Calculated properties

- tetragonal GaZn$_{2}$PN$_{4}$ (space group I$\bar{4}$), +2% equibiaxial strain in (001): r²SCAN energy relative to the unstrained cell 6.500 meV/atom, mean in-plane stress, positive in tension 4.806 GPa
- tetragonal LiMgN (space group P4$_{2}$/mmc): DD-PBE0 calculated smallest direct gap 2.084 eV; vs experiment: LiMgN (alloy, Fm-3m): band gap 3.3 eV
- CaSeS (space group Cmcm): LDA formation energy -1.40 eV per atom
- trigonal Zn$_{2}$Co$_{2}$Ge (space group P$\bar{3}$m1): r²SCAN volume 13.3 Å³ per atom
- tetragonal Ga$_{2}$SbSe (space group P4/mmm): LDA (remark: doubtful) mean Fermi velocity 9.370 10⁵ m/s
- TaNb2CN2 (space group Cm): r²SCAN calculated band gap 0.00 eV
- Zr2VAl3 (space group R-3m), +2.4% uniaxial strain along [0001]: HSE12s volume 18.3 Å³ per atom
- orthorhombic Sn$_{2}$Ir$_{3}$Ti$_{3}$Li$_{3}$Si (space group Imm2): PBEsol (remark: doubtful) electron effective mass 0.90 electron masses
- orthorhombic Pt$_{3}$PdS$_{4}$ (space group Fmmm): mBJ hole mass (harmonic mean over directions) 0.621 m_e
- Hf5Mo (space group Cmmm): PBEsol lowest optical phonon at the zone centre (negative if imaginary) 43.47 cm⁻¹
- rhombohedral ordered In$_{0.2}$Ga$_{0.8}$Sb (space group R3m): PBEsol (remark: doubtful) lattice thermal conductivity along the c axis at 300 K 10.28 W/(m K); vs experiment: In0.2Ga0.8Sb (alloy, F-43m): thermal conductivity 0.068 W/(cm K) (polycrystal, 300 K)
- trigonal Mg$_{2}$CaAs$_{2}$ (space group P$\bar{3}$m1): PBEsol elastic constant C33 88.24 GPa, elastic constant C44 42.12 GPa, Poisson's ratio (Hill average) 0.212, longitudinal speed of sound in a polycrystal 5.494 km/s, transverse speed of sound in a polycrystal 3.321 km/s, elastic Debye temperature 384.6 K
- tetragonal thorium nitride bromide (ThNBr) (space group P4/nmm), -1.5% equibiaxial strain in (001): HSE06 (remark: doubtful: it relaxed to a cell whose proportions differ from the given one's by over 8%; without LO-TO splitting) highest zone-center phonon 630 cm⁻¹
- Mg2Hg3Se3Te2 (space group R3m), +3% biaxial strain in the (0001) plane: r2SCAN+SOC calculated band gap 0.00 eV
- orthorhombic Na$_{2}$GeBr$_{2}$Cl$_{2}$ (space group Cmmm), +2% axial strain in the [010] direction: HLE16 (remark: doubtful) mean electronic relative permittivity 2.931, long-wavelength refractive index (mean over directions) 1.712
- trigonal SnSeTe (space group P$\bar{3}$m1), +3% biaxial strain in (0001), no Poisson relaxation: v2-sregTM (remark: doubtful) density of states within about 0.2 eV of the Fermi level 0.658 states/eV per atom
- BaOBr (space group C2/m): mBEEF calculated band gap 3.35 eV
- Cs4TlI4Cl (space group I4), -0.8% uniaxial strain along [100]: LDA energy relative to the unstrained cell 0.183 meV/atom, uniaxial stress, positive in tension -0.154 GPa
- orthorhombic ordered In$_{0.5}$Al$_{0.5}$BP$_{2}$ (space group Pmm2): PBEsol shear modulus (Hill average) 64.92 GPa, Young's modulus (Hill average) 162.3 GPa, Poisson's ratio (Hill average) 0.250, Vickers hardness (empirical estimate) 9.803 GPa, longitudinal speed of sound in a polycrystal 7.360 km/s
- Li2CrO2 (space group P-3m1): PBEsol (remark: not the ground state) density of states within about 0.2 eV of the Fermi level 0.386 states/eV per atom, spin polarisation near the Fermi level 75.80 %, largest spin moment on one atom 2.474 μB
- tetragonal ordered PbS$_{0.5}$Se$_{0.5}$ (space group I4$_{1}$/amd): PBEsol volume 27.1 Å³ per atom
- Ga2SnSiSe2 (space group R3m): r2SCAN+rVV10 shear modulus (Hill average) 21.24 GPa, Young's modulus (Hill average) 53.30 GPa, elastic constant C11 96.06 GPa, elastic constant C12 30.50 GPa, elastic constant C13 14.96 GPa, elastic constant C33 43.53 GPa
- rhombohedral ZnLuPO (space group R$\bar{3}$m): r²SCAN lattice constant a 3.821 Å, lattice constant c 29.86 Å, density 7.583 g/cm³, mean distance to the nearest neighbour 2.269 Å
- trigonal B$_{6}$P$_{2}$AsSb$_{3}$ (space group P3m1), -2.4% equibiaxial strain in (10$\bar{1}$0): HISS calculated band gap 0.48 eV